DFT results

Within G0W0@r2SCAN, alpha-zinc orthovanadate is found to have a calculated QP gap at the G0W0 level of 4.71 eV. In experiments on it, the band gap is 2.96 eV (powder, UV-vis absorption edge with integrating sphere).
Cu5Au5Al2 (No. 12) was studied in r2SCAN, where its crystal density equals 12.93 g/cm³, its energy above the lowest-energy combination of other phases equals 12 meV per atom, its E_coh equals 3.81 eV per atom and its electronic density of states at the Fermi level N(EF) equals 0.30 per eV per atom.
Within r2SCANh, Sn2NbSb(PO4)6 (R3) is found to have an E_f of -2.30 eV per atom.
Within r2SCAN+rVV10, a neutral La vacancy in LaAgSb2 (No. 129) (in the lanthanum-rich limit) is found to have an E_form of 5.48 eV.